Simulation summary

- double perovskite Ba2ScSbO6, temperature: 300: DFT-HSE06 κL,c (300 K, BTE, HSE06) 8.31 W m-1 K-1
- CrN2 [P63/mmc, No. 194]: DFT-r2SCAN bulk modulus K 345 GPa; vs lab value: bulk modulus 286 GPa (in situ high-pressure X-ray diffraction)
- Li3Mg4Al3 [P63/mmc, No. 194]: DFT-r2SCAN V/N 18.6 Å³/atom
- BeGa2GeN4 [P-42m, No. 111]: Slack's formula on r2SCAN's elastic constants Slack-model lattice thermal conductivity κL at 300 K 37.5 W m-1 K-1